Au1 Ga1 Mg1 in P-62m
functional: r2SCAN
volume: 17.7 Å³ per atom
measured: volume 17.62 Å³/atom (296 K, diffraction)

K2Ba2Pt3 in I213
functional: r2SCAN
magnetic moment: 0.00 μB per atom

B2 Nd1 Re2 in Fddd
functional: PBE
volume: 15.6 Å³ per atom

BaSiO2(OH)2 in Fdd2
functional: PBE
formation energy: -2.25 eV per atom